First-principles data

Ba₂SrTi₃O₉ [P4/mmm, tetragonal] was studied in DFT-LDA, where its calculated VBM–CBM gap equals 1.75 eV.
Au₃Ag₂ [P3̄m1, trigonal] was studied in GGA-PBEsol, where its formation energy equals 0.14 eV atom⁻¹.
Within GGA-PBEsol, ScZnInO4 [R3m] (remark: without LO-TO splitting) is found to have a highest optical phonon frequency at Γ of 634 1/cm.
Hf2ZrNbO8 [Pmm2] (+2.4% biaxial strain in the (010) plane) was studied in DFT-LDA, where its distance from Hf to its farthest first-shell neighbor equals 2.399 Å and its out-of-plane strain normal to (010) equals -1.779 %.
In the lab, Sc2O3 (Ia-3) shows a formation enthalpy of -1906.7 kJ/mol (298 K). Within GGA-PBE, Sc₂O₃ [R3m, rhombohedral] (remark: doubtful: it includes the strain energy of another functional's geometry) is found to have a formation energy of -3.52 eV atom⁻¹.
CdZnCl4 [C2/m] was studied in r2SCAN+D3(BJ), where its volume per atom equals 22.9 Å³ per atom.
A 2D form of SnGeSeTe was studied in PET-OMAD-S (machine-learned potential), where its average in-plane Young's modulus Y2D equals 32.32 N/m.
Within r²SCAN, a 2D form of WSSe (+1.6% in-plane biaxial strain) (remark: doubtful) is found to have an ionization potential of 5.89 eV.
YLuTa₂O₈ [P2, monoclinic] was studied in MACE-MPA-0+D3(BJ) (machine-learned potential), where its formation energy equals -3.50 eV atom⁻¹.
Within PBE+U, MnCu2O3 [Pmmn] is found to have a largest local spin magnetic moment μ_spin of 4.570 Bohr magnetons.
Within GGA-PBE, a 2D form of As₂SeS₂ is found to have a cell length a of 4.668 Å, a cell parameter along the b axis of 12.33 Å, an average nearest-neighbor distance ⟨dNN⟩ of 2.315 Å, a vertical distance between the top and bottom atoms of 2.962 Å, a minimum first-shell distance around S of 2.278 Å and a distance from S to its farthest first-shell neighbor of 2.306 Å.
Measurements on unstrained TaN (P-6m2) find a volume of 10.78 Å³/atom (diffraction). Within PET-MAD-S 1.6 (machine-learned potential), θ-TaN [P-6m2] (-1.5% biaxial strain in the (0001) plane) is found to have a volume per atom of 10.4 Å³ per atom.